Computed values

Formula; Symmetry; Functional; Formation energy from the elements [eV atom⁻¹]; experiment
Ag4Sb2O5; Pnna; HSE06; -0.63; -
NH4Be2(BO3)F2 (ABBF); R3; r2SCAN+rVV10; -2.09; -
HfGeS; P4/nmm; r2SCAN; -1.18; -
Na4AgCl5; I4/m; r2SCAN+rVV10; -1.85; -
GaSc3N; Pm-3m; PBEsol; -1.26; -
Tb3OsSi3; C2/m; r2SCAN; -0.87; -
paraelectric lithium niobate; -; r2SCAN+rVV10; -2.80; LiNbO3 (rhombohedral, R3c): formation enthalpy -1342 kJ/mol, or -2.782 eV/atom (powder, 298 K, oxide melt solution calorimetry with thermochemical cycle)
BaTe2 (barium ditelluride); I4/mcm; optB88-vdW; -1.28; -